Simulation summary

PBE+D3(BJ) run on Mo1 S1 Se3 V1 in P3m1, at 3 GPa finished: total magnetic moment per atom = 0.1 μB per atom
PBE run on Ge7 Hf4 Ni4 in I4/mmm finished: V/N = 15 Å3/atom
LDA run on Mo2Se3Te in P3m1 finished: V/N = 21 Å3/atom
PBE+U run on Lu1 Ni1 P1 in F-43m (remark: without LO-TO splitting) finished: highest-frequency Γ mode without LO–TO splitting = 230 cm^-1
PET-MAD-S 1.6 (machine-learned potential) run on As1 Cu2 F1 in P-4m2 finished: heat of formation = -0.5 eV atom⁻¹
PBE0@PBE run on Cd3ZnSn2O8 in Pm finished: calculated bandgap energy = 2.8 eV
PBEsol run on Nb1 O6 Sb1 Sn2 in Amm2 finished: density = 5.566 g cm⁻³, ⟨dNN⟩ = 2.015 Å, length of lattice vector a = 6.330 Å, unit-cell edge length b = 3.776 Å, length of lattice vector c = 13.68 Å, ⟨d⟩ from the Sn site to its 5 NNs = 2.405 Å
PET-OMat-S (machine-learned potential) run on Cu1 Na1 S1 in P4/nmm, using the NaCuSe cell parameters finished: polycrystalline shear modulus in the Voigt-Reuss-Hill approximation = 12.81 GPa, VRH Young's modulus = 31.28 GPa, elastic stiffness constant C11 = 48.38 GPa, elastic stiffness constant C12 = 12.49 GPa, elastic stiffness constant C13 = 11.40 GPa, elastic stiffness constant C33 = 18.79 GPa
PBE run on Al4 Ti1 W1 in Amm2 finished: calculated bandgap energy = 0.0 eV
EAM (force field) run on Mg1 Pb1 in C2/m finished: V/N = 26 Å3/atom
HSE06@PBE run on ordered RuGe0.5Si0.5 in P2_1, [010] axis strained uniaxially by -0.8% (remark: doubtful: the k-points may have missed a band edge, or a crossing of bands) finished: calculated minimum vertical band gap = 0.329 eV; vs experimental value: unstrained RuGe0.5Si0.5 (alloy, P213): band gap 0.2 eV (electrical transport)
PBEsol run on C6 Ta5 Ti1 in Cmmm, [100] axis strained uniaxially by -1.5% finished: E_strain = 5.532 meV per atom, longitudinal stress in uniaxial tension (+) or compression (−) = -10.85 GPa
LDA run on Al3 As2 P1 in I-4m2, [100] axis strained uniaxially by +0.75% finished: lowest optical phonon frequency at Γ (imaginary shown as negative) = 90.09 cm^-1, average high-frequency dielectric constant = 9.121, directionally averaged long-wavelength refractive index = 3.020
MACE-MPA-0 (machine-learned potential) run on wurtzite InN, (11-20) plane strained biaxially by -3.6%, remaining dimensions unchanged finished: E_strain = 36.34 meV per atom, avg. in-plane stress (+ = tension) = -10.81 GPa
PBE run on Al2 In1 P3 in P3m1 finished: calculated bandgap energy = 1.3 eV
PBEsol run on Cd3ZnS2Se2 in Pm finished: V/N = 25 Å3/atom
PBE run on Sc3SbSeTe5 in Cm finished: V/N = 31 Å3/atom
PBEsol run on Cd2 Ge1 Li1 in F-43m, at 1.5 GPa finished: V/N = 18 Å3/atom
PBEsol run on Co1 Cu2 In1 in P2/m, using the CoCu2Al cell parameters finished: density of states within about 0.2 eV of the Fermi energy = 0.570 states/eV per atom, average electron speed at the Fermi level = 3.937 10⁵ m/s, largest on-site spin moment = 0.000 μ_B
PBEsol run on B2 Fe3 Ni1 in Fmm2, ε = -3% along [001], all other strain components zero finished: density of states within about 0.2 eV of the Fermi energy = 0.804 states/eV per atom, spin polarization near the Fermi level = -22.64 %, largest on-site spin moment = 1.928 μ_B, longitudinal stress in uniaxial tension (+) or compression (−) = -14.59 GPa
PBEsol run on hcp Sc (remark: without LO-TO splitting) finished: highest-frequency Γ mode without LO–TO splitting = 235 cm^-1; vs experimental value: highest zone-centre phonon 230.5 cm⁻¹ (inelastic neutron scattering)
r2SCAN run on Cd3S2Se in P3m1 finished: heat of formation = -0.8 eV atom⁻¹
PBE+D3 run on rutile GeO2 in P42/mnm (remark: doubtful: it includes the strain energy of another functional's geometry) finished: energy relative to the P3221 phase = -46.85 meV per atom
PBEsol run on Br1 Ge2 P1, two-dimensional (2D) nanosheet, +2% in-plane biaxial strain finished: ionisation energy = 5.5 eV
r2SCAN run on Sb2 Se1 Te2, two-dimensional (2D) nanosheet, uniaxial ε = +1.5% along the shortest lattice translation (remark: doubtful) finished: hole eff. mass (directional harmonic avg.) = 0.469 m_0
HSE06@PBE run on tetragonal SiS2 in I-42d finished: calculated bandgap energy = 3.8 eV
PBEsol run on Co1 Nb1 Sn1 in F-43m, -0.75% equibiaxial strain in (001) finished: V/N = 17 Å3/atom; vs experimental value: unstrained Co1 Nb1 Sn1 (F-43m): volume 17.57 Å³/atom (diffraction)
PBE run on Cl5 Nb1 in P2_1/c (remark: doubtful: it includes the strain energy of another functional's geometry) finished: energy relative to the I4/m phase = -80.22 meV per atom
vdW-DF-C09 run on wurtzite GaP in P63mc finished: polycrystalline shear modulus in the Voigt-Reuss-Hill approximation = 49.11 GPa, VRH Young's modulus = 122.0 GPa, elastic stiffness constant C11 = 153.6 GPa, elastic stiffness constant C12 = 51.35 GPa, elastic stiffness constant C13 = 31.57 GPa; vs experimental value: GaP (F-43m): shear modulus 56 GPa (polycrystal, 298 K), Young's modulus 140 GPa
PET-OMat-S (machine-learned potential) run on D022 TaNi3 finished: V/N = 12 Å3/atom; vs experimental value: volume 12.26 Å³/atom (diffraction)
r2SCAN run on Al1 O3 Sc1 in R32 finished: calculated bandgap energy = 5.0 eV
PBE run on O6 Sn1 Sr2 Ti1 in Fm-3m, ε = +3% along [110], all other strain components zero (remark: doubtful) finished: me* = 1.03 m_0